Formula, Symmetry, Method, Average volume per atom [Å^3/atom], experiment
KW₃Te₃, Pnma, r²SCAN+rVV10, 28.0, -
ordered inverse spinel Mg₂TiO₄, -, r²SCAN, 10.7, -
BaSr(TeO₃)₂, P2₁, r²SCAN+rVV10, 17.9, -
SrTi2Al20, Fd-3m, r²SCAN, 17.2, -
KSc12Mg12B42, P6/mmm, r²SCAN+rVV10, 11.8, -
LuPSe, Pnma, r²SCAN, 20.1, -
CoTe2, P-3m1, r²SCAN+rVV10, 22.5, CoTe2 (Pnnm): volume = 21.60 Å³/atom (diffraction)
Pd₄Cu₄Al, I4/mmm, r²SCAN, 13.3, -
CdSb₃₂O₄₇, P1, r²SCANh, 17.7, -
alpha-cristobalite SiO₂, -, r²SCAN, 14.3, "volume = 14.40 Å³/atom (338 K, diffraction)"
MgAl2O4, I41/amd, r²SCAN, 9.3, MgAl2O4 (Fd-3m): volume = 9.45 Å³/atom (diffraction)
AgZnF₄, Pc, r²SCAN, 12.5, -